[r²SCAN] Al5Sc2Y3B20 (No. 65): magnetic moment per atom = 0.00 μB/atom
[r²SCAN] Sc3Ti2C5 (R-3m): magnetic moment per atom = 0.00 μB/atom
[r2SCAN+rVV10] CrAsO3 (No. 182): magnetic moment per atom = 0.00 μB/atom
[r2SCAN+rVV10] FeMnCsSe3 (No. 12): magnetic moment per atom = 0.00 μB/atom
[r²SCAN] Al3BeHf2 (No. 166): magnetic moment per atom = 0.00 μB/atom
[r2SCAN+rVV10] ordered Sn0.25Ge0.25Si0.5S2 (No. 81): magnetic moment per atom = 0.00 μB/atom
[r²SCAN] α-Bi2Mg3: magnetic moment per atom = 0.00 μB/atom
[r2SCAN+rVV10] CrCs2P2 (No. 63) (remark: the magnetic order is undecided): magnetic moment per atom = 0.00 μB/atom
[r²SCAN] GdCoC4 (Cmmm) (remark: the magnetic order is undecided): magnetic moment per atom = 1.17 μB/atom
[r²SCAN] HgMnSnSe4 (P222): magnetic moment per atom = 0.00 μB/atom
[r2SCAN+rVV10] PtC6Bi2 (R-3m): magnetic moment per atom = 0.00 μB/atom
[r²SCAN] ordered Ge0.25Si0.75O2 (No. 81): magnetic moment per atom = 0.00 μB/atom
[r2SCAN+rVV10] KSi2O4Br (C2/m): magnetic moment per atom = 0.00 μB/atom
[r²SCAN] MgNaF3 (No. 198): magnetic moment per atom = 0.00 μB/atom
[r²SCAN] AcLuO2Cl2 (No. 26): magnetic moment per atom = 0.00 μB/atom
[r2SCAN+U] Fe2O3 (No. 8): magnetic moment per atom = 0.00 μB/atom [expt.: Fe2O3 (γ, Fd-3m): saturation moment per atom = 0.46 μB (extrapolated to 0 K)]
[r2SCAN+U] MgBe2(PO4)2 (C2): magnetic moment per atom = 0.00 μB/atom
[r²SCAN] Be2TcN3 (Cm): magnetic moment per atom = 0.00 μB/atom
[r²SCAN] V3Ge2Si4 (No. 139): magnetic moment per atom = 0.00 μB/atom
[GGA-PBE] Al2NbSc (No. 139): magnetic moment per atom = 0.00 μB/atom
[GGA-PBE] U2Mg2N5 (No. 65): magnetic moment per atom = 0.11 μB/atom
[r2SCAN+U] FeBaO3 (No. 164): magnetic moment per atom = 0.00 μB/atom [expt.: FeBaO3 (cubic perovskite, Pm-3m): saturation moment per atom = 0.7 μB (powder, in a saturating field, magnetisation)]
[HSEsol] MgCsAs (No. 194): magnetic moment per atom = 0.00 μB/atom
[r²SCAN] MnNi5Cu3Zn (Cm): magnetic moment per atom = 0.54 μB/atom
[r²SCAN] Ca3Tl (Fm-3m): magnetic moment per atom = 0.00 μB/atom
[HSE] ZnB2O4 (No. 5): magnetic moment per atom = 0.00 μB/atom
[r2SCAN+U] spinel Rh2MnO4: magnetic moment per atom = 0.00 μB/atom
[HSE] ordered Na0.5Li1.5SO4 (No. 166): magnetic moment per atom = 0.00 μB/atom
[GGA-PBE] GaRh2 (No. 62): magnetic moment per atom = 0.00 μB/atom
[GGA-PBE] WVCrO6 (No. 163): magnetic moment per atom = 0.56 μB/atom
[r2SCAN+D4] C3N3Cl7 (No. 8): magnetic moment per atom = 0.00 μB/atom
[r2SCANh] tetragonal LaOCl (P4/nmm): magnetic moment per atom = 0.00 μB/atom